Formula, Space group, Case, Method, Remark, Result, observed
monoclinic MgZn5S4Se2, Cm, -, BEEF-vdW, -, calculated largest Eg near the Fermi energy 2.024 eV; calculated energy of the lowest unoccupied state relative to the highest occupied state 2.024 eV, -
orthorhombic InAu2Sb(100) slab, Pmmn, 6.5 Å slab, DFT-r2SCAN, -, "near-Fermi-level density of states (DOS, window half-width ≈ 0.2 eV) 0.302 states/eV per atom", -
trigonal Mn2Ga2Se5, P-3m1, "ultrathin sheet, N = 2 layers", PBEsol+DMFT, not the ground state, largest paramagnetic-state d-shell local moment at long times 4.482 Bohr magnetons; largest instantaneous d-shell magnetic moment 4.527 Bohr magnetons, -
trigonal ordered In0.5Ga0.5S0.5Se0.5, P3m1, "ultrathin sheet, N = 2 layers", HSE06+D3, -, calculated lowest direct bandgap 2.066 eV; directional harmonic mean hole mass ⟨1/mh*⟩⁻¹ 3.834 m0, -
orthorhombic Cs4Au2AsBi, Amm2, "neutral Va_As, supercell size: 32 atoms", DFT-r2SCAN, doubtful, calculated largest Eg near the Fermi energy 0.841 eV, -
tetragonal Fe2CoPt(100) slab, I-4m2, 5.4 Å slab, DFT-r2SCAN, -, "near-Fermi-level density of states (DOS, window half-width ≈ 0.2 eV) 0.836 states/eV per atom; spin polarization near the Fermi level -60.09 %; highest spin moment of any atom 3.289 Bohr magnetons", -
rhombohedral Lu8C3N, R-3m, -, BEEF-vdW, -, "near-Fermi-level density of states (DOS, window half-width ≈ 0.4 eV) 0.599 states/eV per atom", -
tetragonal Sc4RuPd3, P4/mmm, "Ir_Ru, substitution level 1/4", DFT-HSE06, -, substitution energy E_sub -0.9 eV, -
orthorhombic LuFeO3, -, -, r²SCAN+rVV10, -, highest spin moment of any atom 4.067 Bohr magnetons, "LuFeO3 (P63cm): ordered moment = 2.84 μB (for Fe, at 6 K, by neutron diffraction, on a bulk sol-gel sample)"
D019 WIr3, -, "Sb_W, x_Sb = 25%", r²SCAN+SOC, -, "near-Fermi-level density of states (DOS, window half-width ≈ 0.4 eV) 0.533 states/eV per atom", -
Ni8Te, I4/mmm, "(001) surface, 7.2 Å film", vdW-DF2, -, "near-Fermi-level density of states (DOS, window half-width ≈ 0.2 eV) 1.455 states/eV per atom; spin polarization near the Fermi level -55.74 %; highest spin moment of any atom 0.451 Bohr magnetons", -
monoclinic Y5ZrSb6(010) slab, C2/m, 6.4 Å slab, HSEsol, -, calculated Eg 0.0 eV, -
tetragonal ordered GaP0.25As0.75, P-4m2, "neutral Ga_As (site 2 of 2), 32-atom cell, chemical potentials of the pure elements", DFT (LDA), doubtful: it includes the strain energy of another functional's geometry, E_form 1.7 eV, -
orthorhombic ordered MoS0.5Se1.5, Pmc21, "ultrathin sheet, 1 layer thick", rVV10, doubtful, conduction band minimum below the vacuum level 4.3 eV, -
orthorhombic HfNb2Ge, Cmcm, -, DFT-HSE06, doubtful: it includes the strain energy of another functional's geometry, heat of formation -0.5 eV per atom, -
rhombohedral ordered ScTe0.5S0.5(11-20) slab, R3m, 3.8 Å slab, DFT-r2SCAN, -, surface energy per unit area 0.8 J/m², -
monoclinic Ti5Pt3Ni2Ge5, C2, "neutral Va_Ge (site 3 of 3), supercell size: 30 atoms", DFT-r2SCAN, -, net spin magnetization integrated over the cell 2 Bohr magnetons; highest spin moment of any atom 0.385 Bohr magnetons, -
monoclinic Ba4SbBr5(010) slab, C2/m, 9.8 Å slab, PBEsol+D3(BJ), -, ionization potential (IP) 4.1 eV, -
monoclinic HgGa4P4Se, Cm, "Sn_P (site 1 of 4), substitution level 1/12", DFT (LDA), doubtful: it includes the strain energy of another functional's geometry, substitution energy E_sub 1.5 eV, -
monoclinic LiZnCl3, C2/m, "ultrathin sheet, N = 2 layers", r²SCAN+D4, -, calculated Eg 5.2 eV, -
Ti5In2Sb, I4/mmm, "(100) surface, 4.1 Å film", DFT-HSE06, -, "near-Fermi-level density of states (DOS, window half-width ≈ 0.2 eV) 0.553 states/eV per atom", -
rhombohedral In4Ga3P2As5, R3m, -, DFT-r2SCAN, -, unit-cell parameter a 4.141 Å; unit-cell parameter c 71.44 Å, -
orthorhombic Pd8CuGe2(001) slab, Immm, 17.2 Å slab, DFT-r2SCAN, -, calculated Eg 0.0 eV, -
tetragonal Pb3SnSe4(110) slab, P4/mmm, 12.1 Å slab, HISS, doubtful: it includes the strain energy of another functional's geometry, surface energy per unit area 0.1 J/m², -